DFT results

DFT-HSE06 predicts that Pd3Zr [I4/mmm] has an average volume per atom of 16.0 Å³/atom. As measured, Pd3Zr (P63/mmc) has a volume of 15.74 Å³/atom (diffraction).
DFT-PBEsol gives Co2LiNaO4 [R-3m] (superlattice with a 1 + 1 repeat) a directionally averaged lattice thermal conductivity κL at 300 K of 23.38 W/m·K, a phonon thermal conductivity perpendicular to the c-axis at 300 K of 32.35 W/m·K and an isotropic average of the lattice thermal conductivity tensor at 300 K in the absence of isotopic disorder of 23.62 W/m·K.
PET-OMat-S (machine-learned potential) gives AgAu2InSb2 [P-4m2] (remark: without LO-TO splitting) a highest-frequency Γ mode without LO–TO splitting of 126 1/cm.
DFT-PBEsol predicts that Ba4F2O3 [C2/m] (remark: doubtful: two programs disagree under PBEsol) has an effective mass of electrons of 0.71 mₑ.
DFT-PBEsol gives Ba2SSe2Te [P1] a bulk modulus of 34 GPa.
AM05 predicts that BBiCa3O3 [P6_3/mmc] has a theoretical minimum direct energy gap of 1.879 eV.
PET-MAD-S 1.6 (machine-learned potential) gives BaCu3Si [R3m] (remark: doubtful: the cell isn't fully relaxed) an average volume per atom of 19.4 Å³/atom.
DFT-HSE06 predicts that AZTS [I-42m] (under biaxial strain of +0.5% in the (110) plane) has a strain along the (110) plane normal of -0.405 %.
MACE-MPA-0 (machine-learned potential) gives La6OSTe4 [C2/m] a bulk modulus of 58 GPa.
DFT (LDA) gives MgY4Zn2Al [R-3m] a density of states N(E) averaged over approximately EF ± 0.2 eV of 1.033 states/eV per atom.
TM predicts that N4Sc2SnZn [I-4] has an average volume per atom of 14.0 Å³/atom.
DFT-PBEsol gives Al4S7Sr [C2/c] (under uniaxial strain of +2% in the [010] direction, other dimensions fixed) (remark: without LO-TO splitting) a highest-frequency Γ mode without LO–TO splitting of 511 1/cm.
DFT-r2SCAN gives Al6CoGe2 [P-62m] an e-ph resistivity at 300 K (I ∥ ab) of 24.15 uOhm cm, a phonon contribution to the c-axis resistivity at 300 K of 8.115 uOhm cm, a λ of 0.330 and a mean free path of electrons at 300 K of 14.06 nm.
DFT-r2SCAN gives zinc-blende indium monoantimonide [F-43m] (under biaxial strain of +3% in the (111) plane) a lattice parameter a of 6.652 Å, a crystal density of 5.345 g/cc, a ⟨dNN⟩ of 2.846 Å, a min. Sb–1NN distance of 2.846 Å, a longest Sb bond length in the first coordination shell of 2.893 Å and a strain along the (111) plane normal of -1.654 %. Experiment gives unstrained InSb (F-43m) a density of 5.775 g/cm³ (298 K). Experiment gives unstrained InSb (zincblende, F-43m) a = 6.479 Å.
r2SCAN+D3(BJ) gives HfZr2S2Se4 [P3m1] (+1.5% biaxial strain in the (0001) plane) a strain along the (0001) plane normal of -0.703 %.
DFT-PBEsol gives Mg3CdO4 [Pmm2] a bulk modulus of 125 GPa.
HISS gives Ba2Rh2Zn [R-3m] (remark: without LO-TO splitting) a highest-frequency Γ mode without LO–TO splitting of 221 1/cm.
MACE-MPA-0+D3(BJ) (machine-learned potential) predicts that AsIn4PSb2 [I-4] (+1% uniaxial strain parallel to [001]) has an E_strained − E_unstrained of 0.271 meV/atom and a uniaxial stress (tension positive) of 0.283 GPa.
MACE-MPA-0 (machine-learned potential) predicts that V6Mo3Al2Zn [Immm] has an average volume per atom of 14.1 Å³/atom.
DFT-HSE06 gives C2NbV [R-3m] (remark: doubtful: it includes the strain energy of another functional's geometry) an E_f of -0.57 eV atom⁻¹.
DFT-PBEsol gives InN4ScY2 [P4mm] a bulk modulus of 176 GPa.
DFT-r2SCAN predicts that Au2Cr [Fmmm] has an average volume per atom of 16.7 Å³/atom.
r2SCANh predicts that Al2CuGa2InO8 [Imm2] has an average volume per atom of 10.3 Å³/atom.
rVV10 predicts that HP1-silicon(IV) sulfide (P = 8 GPa) has a softest optical mode frequency at q = 0 (negative if unstable) of 101.8 1/cm.
OFR2 predicts that InMg2 [I4/mmm] has an E_f of -0.06 eV atom⁻¹.
AM05 gives AgNi2PdSn2 [Cmmm] (under biaxial strain of +1.6% in the (100) plane) a density of states N(E) averaged over approximately EF ± 0.2 eV of 0.506 states/eV per atom, an E_strained − E_unstrained of 4.132 meV/atom and an average in-plane normal stress (+ tensile, − compressive) of 2.443 GPa.
PBEsol+U+SOC gives GdPd2In [Fm-3m] (+1% biaxial strain in the (001) plane) a density of states N(E) averaged over approximately EF ± 0.2 eV of 0.570 states/eV per atom, a highest spin moment of any atom of 6.883 μB and a maximum absolute local orbital moment of 0.003 μB.
PBEsol+D3(BJ) predicts that GaAlN2 [P4/mmm] (-1% biaxial strain in the (100) plane) has an average volume per atom of 8.6 Å³/atom.
HISS predicts that Heusler Co2HfSn (remark: without LO-TO splitting) has a highest-frequency Γ mode without LO–TO splitting of 207 1/cm.
HISS predicts that HfS2Se2Ti [C2/m] has a theoretical bandgap of 1.00 eV.
DFT-r2SCAN gives B2HfNb [Amm2] (using the NbWB2 cell parameters) an electrical resistivity at 300 K of 9.7 uOhm cm.
DFT (LDA) predicts that HfTiNi6 [Cmmm] has an E_f of -0.48 eV atom⁻¹.